PBE0@PBE run on wurtzite gallium nitride(11-20) surface, 14.3 Å thick finished: computed direct band gap = 3.806 eV [experimental value: bulk GaN (wurtzite, P63mc): band gap = 3.4 eV (optical)]
PET-OMat-S (machine-learned potential) run on orthorhombic Co3Cu2AgSn2 [Pmm2, #25] finished: modulus of rigidity (Hill average) = 40.68 GPa, E_Hill = 109.3 GPa, ω_max(Γ) of the simulation cell = 229.2 1/cm, mixing energy relative to Co3Cu3Sn2 and Co3Ag3Sn2 in the Pmm2 structure = 5.323 meV atom⁻¹, ν (Hill average) = 0.343, longitudinal wave speed cL in a polycrystal = 4.262 km s⁻¹
PBE run on tetragonal CoIr [P4/nmm, #129], Mn_Ir (next to 4 Co and 8 Ir), doped with 25% manganese finished: cell parameter a = 2.706 Å, cell length c = 13.71 Å
optB88-vdW run on hexagonal BaAgAs(11-20) surface [P63/mmc, #194], 4.5 Å thick finished: EA = 2.8 eV
PBE run on In2PSb [R3m], (11-20) surface, 4.4 Å film finished: EA = 3.6 eV
PBEsol run on C54-titanium disilicide, Mn_Ti, 1 of 12 replaced (remark: doubtful: it includes the strain energy of another functional's geometry) finished: ΔE_sub = 1.0 eV
LAK run on cubic TaNbCo4 [F-43m, #216], neutral V_Ta, 24-atom host supercell (remark: doubtful) finished: total spin magnetic moment of the cell = 29.98 μ_B
RPBE run on NaCl-type cadmium selenide(110) surface, 4.0 Å thick finished: ionization potential (IP) = 5.0 eV [experimental value: CdSe (phase not stated): ionisation energy = 6.62 eV (single crystal, (110) face, 1x1 surface)]
HSEsol run on Sb2Se2Te, sheet, under +1.5% of biaxial strain in its plane finished: computed largest Eg near the Fermi energy = 0.953 eV, computed gap between the highest occupied and lowest unoccupied levels = 0.953 eV
HSE06@PBE run on La3YZr4O14 [R-3m] finished: computed band gap = 5.5 eV
PET-OMat-S (machine-learned potential) run on AgCuIn2S4 [I-4], neutral Ag-on-Cu antisite, 32-atom cell, from the pure elements finished: formation energy E_f = 0.3 eV
PBEsol run on monoclinic TiSiN2O [Cc, #9] finished: hole eff. mass (directional harmonic avg.) = 1.911 m_0
PBE run on hexagonal Ta2AsP [P-6m2, #187] finished: lowest Γ-point phonon frequency excluding acoustic modes (imaginary reported as negative) = 148.4 1/cm
r2SCAN run on CuAl2-type AgIn2(101) surface, 6.6 Å thick finished: density of states within about 0.2 eV of the Fermi energy = 0.479 states/eV per atom
PBE run on tetragonal ScHf3Al12 [P4mm, #99], neutral V_Hf (site 2 of 3), 32-atom host supercell finished: average nearest-neighbor outward relaxation at the defect site = -0.030 Å, maximum host-atom displacement Δr_max = 0.159 Å
PET-MAD-S 1.6 (machine-learned potential) run on W3GeSi5 [Cm] finished: mean atomic volume = 14 A^3/atom
r2SCAN run on HfTi2VO8 [Cmm2], neutral O vacancy (site 4 of 4), 24-atom cell finished: density of states within about 0.4 eV of the Fermi energy = 0.095 states/eV per atom, spin polarization P close to the Fermi level = 91.26 %, total spin magnetic moment of the cell = 4 μ_B, largest local magnetic moment (spin contribution) = 1.387 μ_B
r2SCAN run on monoclinic PbSnO2 [P21/m, #11] finished: computed band gap = 0.8 eV
PBE+D3(BJ) run on monoclinic HfSnS4 [C2/m, #12], 2D form, 2-layer finished: cleaving energy = 0.4 J/m^2
LDA run on trigonal Mo4Se7Te [P3m1, #156], neutral Te_Mo (site 4 of 4), 48-atom host supercell, chemical potentials taken from the elemental phases (remark: doubtful: it includes the strain energy of another functional's geometry) finished: formation energy E_f = 5.3 eV
PBEsol+D3(BJ) run on zinc-blende ZnS finished: longitudinal wave speed cL in a polycrystal = 5.253 km s⁻¹, polycrystalline shear wave velocity = 2.402 km s⁻¹, elastic Debye temperature θD = 304.2 K [experimental value: longitudinal speed of sound = 5.31 km/s (sphalerite), transverse speed of sound = 2.78 km/s (from the shear modulus and density), Debye temperature = 310 K (sphalerite)]
PBE run on orthorhombic TaWMo(010) surface [Fmm2, #42], 11.3 Å thick finished: WF = 4.7 eV
PBE run on orthorhombic silica(010) surface [Pna21, #33], 7.0 Å thick finished: ionization potential (IP) = 8.0 eV [experimental value: SiO2 (amorphous): ionisation energy = 9.4 eV]
HSE06 run on wurtzite GaAs [P63mc], Fe substituting for Ga, 25% Fe (remark: doubtful: the moment doesn't fit the electron count, so bands are partly filled on this k-mesh) finished: computed gap between the highest occupied and lowest unoccupied levels = 0.000 eV, total spin magnetic moment of the cell = 3.866 μ_B, largest local magnetic moment (spin contribution) = 3.456 μ_B